According to PBE, tetragonal LiBiZr$_{2}$O$_{6}$ (lithium bismuth zirconium oxide) [P4/mmm, #123] has an atomic volume of 14.1 Å³/atom. At the PBE level, a sheet of LiGaSSe (on the lattice of InGaSSe) (remark: doubtful) shows an ionization potential of 3.48 eV. At the r2SCAN level, HfZrO4 [P-4m2] (at 2 GPa) shows a theoretical bandgap energy of 4.85 eV. At the r2SCAN+rVV10 level, hexagonal CaZnGeBi$_{2}$ [P$\bar{6}$m2, #187] shows a ΔH$_{f}$ of -0.13 eV atom⁻¹. At the rev-vdW-DF2 level, Mo3ReS8 [Imm2] (-0.75% uniaxial strain along [100]) shows a DOS near E$_{F}$ (about ±0.4 eV) of 0.239 states/eV per atom, an energy difference ΔE with respect to the unstrained lattice of 0.414 meV/atom and a uniaxial tensile stress (negative in compression) of -1.259 GPa. According to PBEsol, W2MoO9 [Cmmm] (-3% biaxial strain in the (100) plane) has an energy difference ΔE with respect to the unstrained lattice of 45.17 meV/atom and an average in-plane stress (tensile positive) of -16.80 GPa. According to PBEsol, orthorhombic Ta-Nb compound TaNb$_{4}$ [Fmmm, #69] (in the unit cell of TaMo$_{4}$) has a DOS near E$_{F}$ (about ±0.2 eV) of 1.343 states/eV per atom. According to PBEsol, rhombohedral MgZnO$_{2}$ (magnesium zinc oxide) [R$\bar{3}$m, #166] has a total (electronic + ionic) dielectric constant of 16.2. According to MACE-MPA-0 (machine-learned potential), orthorhombic TiSnSi$_{2}$O$_{8}$ [Immm, #71] (remark: without LO-TO splitting) has a top zone-centre optical mode of 843 cm⁻¹. According to PBE, monoclinic Ba$_{2}$ZrRuO$_{6}$ (barium zirconium ruthenium oxide) [C2/m, #12] has an atomic volume of 14.4 Å³/atom. At the PET-OMat-S (machine-learned potential) level, Nb5N6 [P63/mcm] shows an atomic volume of 11.4 Å³/atom. In the lab, Nb5N6 (P63/mcm) shows a volume of 11.02 Å³/atom (diffraction). According to PBEsol, trigonal Na$_{2}$PF [P3, #143] (uniaxial strain ε = -1.5% along [0001]) has a length of lattice vector a of 6.591 Å, a lattice parameter c of 5.933 Å, a calculated density of 2.142 g/cc, a ⟨d$_{NN}$⟩ of 2.183 Å, a shortest bond length from P to its first coordination sphere of 1.897 Å and a largest P–ligand distance in the first coordination shell of 2.078 Å. According to AM05, rhombohedral Zn$_{2}$SeTe [R3m, #160] (under biaxial strain of -2.4% in the (0001) plane) has a theoretical E$_{g}$ (direct) of 0.601 eV. Measurements on unstrained ZnSe0.5Te0.5 (alloy, F-43m) find a band gap of 2.3 eV. According to PBE, Y2MnFeO6 [Fm-3m] (on the lattice of La2MnFeO6) has a total magnetic moment per atom of 0.70 μB/atom. At the LDA level, tetragonal ScInAlN$_{3}$ (scandium indium aluminum nitride) [I4mm, #107] (under biaxial strain of +1.5% in the (001) plane) shows an energy difference ΔE with respect to the unstrained lattice of 5.139 meV/atom and an average in-plane stress (tensile positive) of 5.104 GPa. According to PBEsol, trigonal MgCd$_{5}$Se$_{3}$Te$_{3}$ [P3m1, #156] (uniaxial strain ε = +0.5% along [0001]) (remark: doubtful: the gap is so narrow that the bands may be inverted) has an electron effective mass m* of 0.06 mₑ. At the PET-MAD-S 1.6 (machine-learned potential) level, monoclinic Al$_{4}$SbPAs$_{2}$ [Pm, #6] shows an atomic volume of 23.9 Å³/atom. According to r2SCAN, Ca2Ge [Pnma] (-0.5% biaxial strain in the (001) plane) has an energy difference ΔE with respect to the unstrained lattice of 0.403 meV/atom and an average in-plane stress (tensile positive) of -0.353 GPa. According to PBEsol, tetragonal TeSe$_{2}$ [P4$_{3}$2$_{1}$2, #96] (under biaxial strain of +1% in the (110) plane) has a theoretical bandgap energy of 0.51 eV. At the PET-MAD-S 1.6 (machine-learned potential) level, trigonal ScInN$_{2}$ (scandium indium nitride) [P3m1, #156] shows a K$_{0}$ of 133 GPa. At the PBEsol level, orthorhombic Sr$_{2}$SnPbO$_{6}$ (strontium tin lead oxide) [Pmm2, #25] shows a length of lattice vector a of 4.122 Å, a b lattice parameter of 8.315 Å, a lattice parameter c of 4.204 Å, a calculated density of 6.880 g/cc, a ⟨d$_{NN}$⟩ of 2.167 Å and a minimum Pb–neighbor distance d$_{min}$ of 2.056 Å. According to PBE, YAl2Ge2 [P-3m1] has an atomic volume of 21.1 Å³/atom. In experiments on it, the volume is 20.52 Å³/atom (diffraction). According to PBEsol, orthorhombic WCrO$_{6}$ (tungsten chromium oxide) [Cmm2, #35] (remark: doubtful) has a hole effective mass m$_{h}$* harmonically averaged over directions of 1.796 mₑ. At the rigid-ion Morse (force field) level, hexagonal GeTiO$_{4}$ [P6$_{3}$mc, #186] shows an atomic volume of 22.0 Å³/atom. At the MACE-MPA-0 (machine-learned potential) level, cubic HfTa$_{3}$C$_{4}$ (hafnium tantalum carbide) [Pm$\bar{3}$m, #221] shows a longitudinal sound speed in the polycrystalline material of 6.879 km s⁻¹, a transverse acoustic velocity v$_{T}$ in polycrystalline form of 4.055 km s⁻¹ and an elastic-constant Debye temperature T$_{D}$ of 593.5 K. At the MACE-MPA-0 (machine-learned potential) level, cubic Ni-Au-Bi compound Ni$_{2}$AuBi [Fm$\bar{3}$m, #225] (remark: without LO-TO splitting) shows a top zone-centre optical mode of 115 cm⁻¹. According to WC, B2 PdIn (under biaxial strain of +3% in the (001) plane) has a DOS near E$_{F}$ (about ±0.2 eV) of 0.370 states/eV per atom, an energy difference ΔE with respect to the unstrained lattice of 9.022 meV/atom and an average in-plane stress (tensile positive) of 2.713 GPa. At the PBE level, trigonal Mo-Ni-Cu compound MoNiCu [P3m1, #156] (in the unit cell of CoNiCu) shows a ⟨d$_{NN}$⟩ of 2.444 Å and an average Mo-site bond length (12 nearest neighbors) of 2.542 Å. According to optB88-vdW, HfCoGa5 [P4/mmm] has an atomic volume of 16.4 Å³/atom. According to revTPSS, tetragonal Pb$_{3}$HgS$_{2}$Te$_{2}$ [P4/mmm, #123] has a DOS near E$_{F}$ (about ±0.2 eV) of 0.319 states/eV per atom. According to PBEsol, rhombohedral NaInSe$_{2}$ (sodium indium selenide) [R$\bar{3}$m, #166] (uniaxial strain ε = +2.4% along [1$\bar{1}$00]) has a lowest ω$_{opt}$(Γ) (< 0 if imaginary) of 89.87 cm⁻¹. According to PET-OMAD-S (machine-learned potential), Zr2Ga3Al3 [I-4m2] has a ΔH$_{f}$ of -0.53 eV atom⁻¹.